{"formula": "K2 S2 Te1", "sg": "Cmc2_1", "xc": "r²SCAN+rVV10", "bulk modulus [GPa]": 22}
{"formula": "As1 P1 Sn1 Zn1", "sg": "I2_12_12_1", "xc": "ensemble Monte Carlo (on r²SCAN's valleys corrected by HSE06)", "mean velocity of electrons over their first 50 nm at 100 kV/cm [10⁷ cm/s]": 4.50, "drift velocity of electrons at 100 kV/cm [10⁷ cm/s]": 0.76}
{"formula": "Cu2ZnSnS4", "sg": "I-4", "xc": "Boltzmann equation in r²SCAN", "ratio of the best direction's lattice thermal conductivity to the worst's at 300 K by the Boltzmann equation in r2SCAN": 1.03, "lattice thermal conductivity in its worst direction at 300 K by the Boltzmann equation in r2SCAN [W/(m K)]": 9.29, "mean width of the phonons, as a share of their frequency, in r2SCAN at 300 K [%]": 2.1, "mean lattice thermal conductivity at 300 K by the Boltzmann equation in r2SCAN [W/(m K)]": 9.38, "experiment": "thermal conductivity = 5.1 W/(m K) (single crystal, 295 K, 3-omega method)"}
{"formula": "(201)-oriented Cu2 In1 Y2 surface", "sg": "P4/mbm", "xc": "DFT-r2SCAN", "surface energy [J/m2]": 1.14}
{"formula": "chalcopyrite BeSnAs2", "sg": "I-42d", "xc": "self-consistent phonons (a learned potential corrected by r²SCAN, on DFT's structure as the potential relaxed it when warm)", "temperature from which it is stable by SCPH in a potential corrected to r2SCAN [K]": 0.0, "anharmonicity σ, without zero-point motion, at 600 K by SCPH in a potential corrected to r2SCAN": 0.25, "static frequency of the softest mode that doubles the cell at 600 K by SCPH in a potential corrected to r2SCAN [cm⁻¹]": 59, "static frequency of the lowest optical mode at Γ at 600 K by SCPH in a potential corrected to r2SCAN [cm⁻¹]": 81, "static frequency of the lowest optical mode at Γ, if it's polar, at 600 K by SCPH in a potential corrected to r2SCAN [cm⁻¹]": 81, "lowest static frequency in the superlattice at 600 K by SCPH in a potential corrected to r2SCAN [cm⁻¹]": 42}
{"formula": "BaSr2Mn2Si4O14", "sg": "C2", "xc": "DFT-r2SCAN", "remark": "the magnetic order is undecided", "net moment [μB/atom]": 0.35}
{"formula": "N5 Sr5 Ta1", "sg": "Pbcm", "xc": "a photodiode's simulation (drift-diffusion, with HSE06's gap and AMSET on r²SCAN's bands)", "photodiode bandwidth [GHz]": 2.45, "bandwidth-efficiency product [GHz]": 2.45, "saturation current density [A/cm²]": 179.4, "quantum efficiency at 355 nm [%]": 100}
{"formula": "Be1 Mg1 Te2", "sg": "I-42d", "xc": "DD-r²SCANH with spin-orbit coupling", "calculated band gap [eV]": 3.09}
{"formula": "La3 Si3 Zn1", "sg": "Cmcm", "xc": "DFT-r2SCAN", "ratio of the second-greatest to the greatest of the three principal plasma energies": 0.88, "share of sunlight that a flat surface absorbs [%]": 48, "transmittance of daylight through a film 200 nm thick [%]": 0.00, "plasmonic quality −ε1/ε2 at 555 nm": 0.00, "reflectance at 555 nm [%]": 51, "contrast of the reflectance between polarisations at 555 nm [points]": 5}
{"formula": "TiFe4Ni15", "sg": "P4/mmm", "xc": "DFT-r2SCAN", "energy of formation [eV/atom]": -0.18}
{"formula": "Co2 Fe8 Ga1", "sg": "C2/m", "xc": "DFT-r2SCAN", "volume [Å³/atom]": 11.8}
{"formula": "Nb1 O6 Sb1 Ti1", "sg": "Cc", "xc": "DFT-r2SCAN", "density [g/cm³]": 5.35, "energy above competing phases [meV/atom]": 10, "cohesive energy [eV/atom]": 6.05}
{"formula": "MgCd", "sg": "Pm-3m", "xc": "r²SCAN+rVV10", "energy of formation [eV/atom]": -0.09, "experiment": "MgCd (Pmma): formation enthalpy = -16.7 kJ/mol (298 K)"}
{"formula": "AgCd2AlS4", "sg": "I-42m", "xc": "r²SCANh", "net moment [μB/atom]": 0.00}
{"formula": "Al8 Fe4 Tb1", "sg": "I4/mmm", "xc": "DFT-r2SCAN", "shear modulus [GPa]": 89, "Young's modulus [GPa]": 214}
{"formula": "Ba1 O7 Te3", "sg": "P2_1/c", "xc": "Boltzmann equation in r²SCAN", "share of the lattice thermal conductivity that is tunnelling between modes at 300 K by the Boltzmann equation in r2SCAN [%]": 41.61, "ratio of the best direction's lattice thermal conductivity to the worst's at 300 K by the Boltzmann equation in r2SCAN": 1.41, "lattice thermal conductivity in its worst direction at 300 K by the Boltzmann equation in r2SCAN [W/(m K)]": 0.90, "mean width of the phonons, as a share of their frequency, at 300 K by the Boltzmann equation in r2SCAN [%]": 3.94, "mean lattice thermal conductivity in r2SCAN at 300 K [W/(m K)]": 1.03}
{"formula": "LiLa2Sn6", "sg": "Cmmm", "xc": "DFT-r2SCAN", "density [g/cm³]": 6.73, "energy above competing phases [meV/atom]": 22, "cohesive energy [eV/atom]": 3.77, "states at Fermi level [per eV per atom]": 0.25}
{"formula": "Ca(BrO3)2·H2O", "sg": "P2_1/c", "xc": "DFT-r2SCAN", "energy of formation [eV/atom]": -0.79}
{"formula": "(0001)-oriented Ca1 N2 Zn2 surface", "sg": "P-3m1", "xc": "HSE06, as a correction to r²SCAN", "ionisation energy by HSE06 [eV]": 4.19, "electron affinity by HSE06 [eV]": 2.30}
{"formula": "sodalite-type Sr4Al6WO16", "sg": "I-43m", "xc": "DFT-r2SCAN", "shear modulus [GPa]": 45, "Young's modulus [GPa]": 116}
{"formula": "ordered Hf0.5Ti0.5O2", "sg": "P2/c", "xc": "r²SCAN+U", "energy of formation [eV/atom]": -3.58, "experiment": "HfTiO4 (orthorhombic alpha-PbO2 type, disordered, Pbcn): formation enthalpy = -2034 kJ/mol (powder, 298 K, oxide-melt solution calorimetry with tabulated oxide enthalpies)"}
{"formula": "Cd2 Mg1 Se3", "sg": "Cmc2_1", "xc": "G0W0 from r²SCAN (with r²SCAN's spin-orbit coupling added)", "calculated least direct gap by G0W0 with spin-orbit coupling [eV]": 2.61, "calculated excess of the least direct gap over the band gap by G0W0 with spin-orbit coupling [eV]": 0.00}
{"formula": "Co1 Cu2 O6 Te1", "sg": "I2_12_12_1", "xc": "r²SCAN+U+rVV10", "shear modulus [GPa]": 63, "Young's modulus [GPa]": 169}
{"formula": "Cu2 Zn3 Zr1", "sg": "P6/mmm", "xc": "r²SCAN+rVV10, for the best-conducting or the mean polarisation", "remark": "above a zero of ε1 at 2.37 eV that is too damped to count", "energy of the lowest plasmon for the best-conducting or the mean polarisation [eV]": 13.23}